DFT results

According to HSE06+D3, trigonal Bi₃TeBr₇ in P3, No. 143 has a calculated VBM–CBM gap of 2.0 eV.
According to PBEsol, Reuss's bound at 300 K, cubic NaLaO₂ in Fd3̄m, No. 227 has a Reuss-averaged bulk modulus at room temperature (PBEsol) of 66.3 GPa.
At the r²SCAN+rVV10 level, orthorhombic ordered CuGaTe₁.₅S₀.₅ in Fmm2, No. 42 shows a magnetic moment per atom of 0.0 Bohr magnetons per atom.
According to DFT-r2SCAN, rhombohedral K₂ThV₂O₈ in R3̄m, No. 166 has a calculated VBM–CBM gap of 4.1 eV.
According to DFT-HSE06, monoclinic CuAuSe₄ in P2₁/m, No. 11 has a calculated VBM–CBM gap of 0.5 eV. As measured, CuAuSe4 (P21/m) has an optical gap of 0.52 eV (roughly, at room temperature, by diffuse reflectance).
At the DFT-r2SCAN level, hexagonal NaBaPdH₃ in P6₃/mmc, No. 194 shows a highest Γ-point phonon frequency without LO–TO splitting of 1564 cm⁻¹, a position of the strongest IR band of 278 cm⁻¹, a fraction of the total IR intensity in the strongest line of 42 %, a maximum IR mode intensity of 1665 km/mol per formula unit and a total integrated infrared absorption intensity per unit volume of 41.12 km/mol per Å³.
At the r²SCAN+rVV10 level, hexagonal LiZnSi in P6̄m2, No. 187 shows a current spin polarisation (positive for majority spin) of 0.0 %, an RMS Fermi velocity vF,rms of 8.35 10⁵ m/s, a lowest plasma frequency ωp along any direction of 2.78 eV, a ρλ product of 24.5 10⁻¹⁶ Ω m², a ρλ figure of merit along the optimum axis of 19.7 10⁻¹⁶ Ω m² and a (ρλ)_max (worst axis) of 47.6 10⁻¹⁶ Ω m².
At the DFT-r2SCAN level, PtTl2 in I4/mcm shows a formation enthalpy of -0.1 eV/atom.
At the r²SCAN+rVV10 level, trigonal PdPtPo₂ in P3̄m1, No. 164 shows a calculated VBM–CBM gap of 0.0 eV.
At the DFT-r2SCAN level, monoclinic KNO in C2/m, No. 12 (remark: without LO-TO splitting) shows a highest phonon wavenumber at q = 0 (without LO–TO splitting) of 1359 cm⁻¹.
At the DFT-r2SCAN level, monoclinic LiPSe₂ in Pm, No. 6 shows a mean atomic volume of 21 Å³/atom.
According to DFT-r2SCAN, trigonal ThZr(CN₂)N₂ in P3̄m1, No. 164 has a calculated VBM–CBM gap of 2.3 eV.
According to r²SCAN+rVV10, monoclinic BiCr₃Se₆ in C2/m, No. 12 has an electron effective mass of 0.22 m_0.
According to DFT-r2SCAN, LiPd2CuH in P3m1 has a formation enthalpy of -0.2 eV/atom.
At the r²SCAN+D4 level, orthorhombic GeSe in Pnma, No. 62 shows a smallest separation ΔE_min to the next band for near-edge hole states of 0.11 eV, a smallest principal effective mass of holes of 0.58 m_0, a maximum eigenvalue of the hole effective-mass tensor of 1.55 m_0, an energy separation to the next band at the valence band maximum of 0.44 eV and an average in-plane electron effective mass of 1.22 m_0.
According to DFT-r2SCAN, orthorhombic Th₂BeSiB₂ in Imm2, No. 44 has a density ρ of 8.82 g/cm³, a crystal binding energy relative to isolated atoms of 5.94 eV/atom and a DOS at the Fermi level of 0.149 per eV per atom.
At the HSE06+D3 level, cubic KH in Pm3̄m, No. 221 shows a calculated VBM–CBM gap of 3.3 eV.
At the DFT-r2SCAN level, LiBO2 in I-42d shows a density ρ of 2.90 g/cm³, an energy above the convex hull of competing phases of -25 meV/atom and a crystal binding energy relative to isolated atoms of 5.92 eV/atom. Experiment gives LiBO2 (P21/c) a density of 2.223 g/cm³ (298 K).
According to r²SCAN+rVV10, MgMn2As2 in P-3m1 has a maximum eigenvalue of the hole effective-mass tensor of 1.72 m_0, an energy separation to the next band at the valence band maximum of 0.19 eV, a smallest vertical gap to the next band up among states near the conduction band edge of 0.09 eV and a smallest separation ΔE_min to the next band for near-edge hole states of 0.09 eV.
According to r²SCAN, of the electrons alone, at long wavelengths, sodalite-type LaB₃C₃ has a refr. index of 3.291 and an optical birefringence of 0.000.
According to DFT-r2SCAN, hexagonal ErScO₃ in P6₃cm, No. 185 has a mean atomic volume of 13 Å³/atom.
According to DFT-PBEsol, monoclinic Sr₅Au₄ in P2₁/c, No. 14 has a formation enthalpy of -0.7 eV/atom.
According to r²SCAN, of the electrons alone, at long wavelengths, CsNb(PO4)2 in C2/m has a refr. index of 1.726 and an optical birefringence of 0.130.
According to DFT-PBE, La2RuAl3 in R-3m (element: Al) has a principal component of the electric field gradient at the aluminum nucleus of -1.40 10²¹ V/m², an aluminum quadrupole asymmetry parameter of 0.94, a CQ(²⁷Al) of 4.95 MHz and a highest nuclear quadrupole resonance frequency of ²⁷Al of 1.32 MHz.
At the r²SCAN+rVV10 level, orthorhombic Na₇TaAs₄ in Pmn2₁, No. 31 shows a mean atomic volume of 23 Å³/atom.
According to DFT-HSE06, Bi2GeTeSe3 in R3m has a calculated minimum direct band gap of 1.15 eV.
According to DFT-r2SCAN, rhombohedral K₃(CO₃)F in R3m, No. 160 has a mean atomic volume of 16 Å³/atom. Measurements on K3(CO3)F (R-3c) find a volume of 16.27 Å³/atom (diffraction).
At the a fit to the RPA's screening (on r²SCAN's bands) level, Li4ZnO3 in I-4m2 shows a range-separation parameter of 1.37 Å⁻¹.
According to r²SCAN's bands fitted to HSE06's (with spin-orbit coupling), tetragonal Ca₂PdH₄ in I4/mmm, No. 139 (temperature: 600, bands: hse06, doping: 20) has a band gap (+) or band overlap (−) of the band structure used, in HSE06 with SOC of 0.61 eV.
At the DFT-HSE06 level, rhombohedral GaAlO₃ in R3̄c, No. 167 shows a calculated minimum direct band gap of 4.79 eV, a density ρ of 4.95 g/cm³ and an energy above the convex hull of competing phases of 255 meV/atom. In experiments on GaAlO3 (alloy, R-3c), the band gap is 6.45 eV (film, XPS energy-loss onset).
At the DFT-r2SCAN level, orthorhombic Mg₂NbB₄ in Immm, No. 71 shows a magnetic moment per atom of 0.0 Bohr magnetons per atom.
According to DFT-r2SCAN, orthorhombic TaIrGe in Pnma, No. 62 has a calculated VBM–CBM gap of 0.0 eV. When TaIrGe (cubic half-Heusler (LiAlSi-type), F-43m) is measured, the band gap is 1.64 eV (ceramic, 300 K, UV-vis diffuse reflectance).